Simulation summary

ScNi$_{2}$B$_{2}$C (scandium nickel borocarbide) [Cmcm] | r2SCAN meta-GGA | magnetic moment per atom 0.00 μB per atom
NaCa$_{3}$Zr$_{4}$N$_{8}$ [R-3m] | DFT (PBEsol) | heat of formation -1.46 eV atom⁻¹
TlCuCd2Sb2S6 [I-42m] | r2SCAN meta-GGA | V/N 25.3 Å³ per atom
HgIn$_{6}$Te$_{4}$ [P-1] | r2SCAN+rVV10 | heat of formation -0.23 eV atom⁻¹
TaNbNi$_{4}$Zn$_{2}$ [P4/mmm] | r2SCAN meta-GGA | bulk modulus B 202 GPa
wolframite indium niobate, temperature: 300 | Boltzmann equation in r2SCAN | Tr(κ$_{L}$)/3 (r2SCAN, T = 300 K) 9.6 W m⁻¹ K⁻¹ | smallest eigenvalue of the κ$_{L}$ tensor at room temperature (r2SCAN-BTE) 6.67 W m⁻¹ K⁻¹ | ratio of κ$_{L}$ in the most conductive direction to that in the least conductive at room temperature (Boltzmann transport, r²SCAN) 1.83 | mean ratio of phonon line width to phonon frequency at room temperature (DFT-BTE, r2SCAN) 1.73 % | off-diagonal share of the lattice thermal conductivity at room temperature from r2SCAN Boltzmann transport 4.07 %
dreyerite (BVO), temperature: 300 | r2SCAN meta-GGA | max. principal κ$_{L}$ (300 K, BTE, r2SCAN) 2.50 W m⁻¹ K⁻¹ | lattice contribution to the thermal conductivity at room temperature (directional average, single isotope per element, r2SCAN + BTE) 1.86 W m⁻¹ K⁻¹ | four-phonon scattering rate of heat-carrying phonons normalized to their total rate at room temperature (Boltzmann equation, r2SCAN functional) 19.8 % | cutoff MFP giving half of the total lattice thermal conductivity at room temperature by the BTE with the r2SCAN meta-GGA 3.4 nm | BTE-calculated LTC along the a axis at room temperature using r2SCAN 1.53 W m⁻¹ K⁻¹ | lattice contribution to the thermal conductivity along b at room temperature (Boltzmann transport, r2SCAN meta-GGA) 1.53 W m⁻¹ K⁻¹; vs experimental value: BiVO4 (C2/c): thermal conductivity = 1.74 W/(m K) (polycrystal, 96% dense, 295 K, laser flash diffusivity with DSC heat capacity)
Ni(ClO$_{4}$)Cl [C2/c] | r2SCAN+U | bulk modulus B 38 GPa
Ca$_{2}$TiO$_{4}$ [Fd-3m] | r2SCAN+U | V/N 13.4 Å³ per atom
LiAlSiS$_{4}$ [Pc] | HSE06 hybrid DFT | theoretical minimum direct band gap 4.66 eV
GeSe2S8O18F6 [P-1] | r2SCAN+D4 | heat of formation -1.35 eV atom⁻¹
Pa2PbC [R-3m] | r2SCAN meta-GGA | ρ$_{calc}$ 13.12 g cm⁻³ | decomposition energy (negative if stable) -32 meV per atom | energy of cohesion 6.18 eV atom⁻¹ | Fermi-level density of states 0.60 per eV per atom
ScGaTi$_{2}$TaSbO$_{12}$ [Cm], (110) surface plane | r2SCAN meta-GGA | surface energy 1.14 J/m2
Y3GaN [Pm-3m], (110) surface | r2SCAN meta-GGA | surface energy 1.34 J/m2
orthorhombic copper(II) tantalate, temperature: 300 | Boltzmann equation in r2SCAN+U | mode-averaged phonon linewidth normalized by frequency at room temperature in r2SCAN with a Hubbard U correction 2.0 % | proportion of κ$_{lat}$ due to intermode phonon tunnelling at room temperature (Boltzmann transport, r²SCAN+U) 7.03 %
rock-salt ScS [Fm-3m] | r2SCAN meta-GGA | modulus of rigidity 60 GPa | E-modulus 152 GPa
TaOCl2 [C2/m] | r2SCAN+rVV10 | ρ$_{calc}$ 5.59 g cm⁻³ | decomposition energy (negative if stable) -3 meV per atom | energy of cohesion 5.61 eV atom⁻¹
MoSI [F-43m] | r2SCAN meta-GGA | modulus of rigidity 34 GPa | E-modulus 83 GPa
LaZrN2 [R-3m] | r2SCAN meta-GGA | magnetic moment per atom 0.00 μB per atom
LaRh3O6 [C2/m], temperature: 300 | Boltzmann equation in r2SCAN | mean κ$_{lat}$ at room temperature obtained by solving the phonon Boltzmann equation with r2SCAN force constants 20.69 W m⁻¹ K⁻¹ | r2SCAN phonon thermal conductivity κ$_{ph}$ in the direction of poorest heat conduction at room temperature 6.84 W m⁻¹ K⁻¹ | maximum-to-minimum directional phonon thermal conductivity ratio at room temperature from the r²SCAN functional 4.7 | r2SCAN average phonon linewidth-to-frequency ratio at room temperature 0.7 % | off-diagonal share of the lattice thermal conductivity at room temperature from r2SCAN Boltzmann transport 1.53 %
ZrSiP [P4/nmm] | r2SCAN meta-GGA | V/N 17.2 Å³ per atom
In$_{2}$GeSiSe$_{2}$ [R3m] | HSE06+D3 | theoretical bandgap energy 1.23 eV
Ba$_{4}$ZrO$_{6}$ [R-3c] | r2SCAN meta-GGA | modulus of rigidity 39 GPa | E-modulus 101 GPa
Ba$_{4}$Bi$_{3}$HgO$_{12}$ [P4/m] | r2SCAN+rVV10 | theoretical bandgap energy 0.36 eV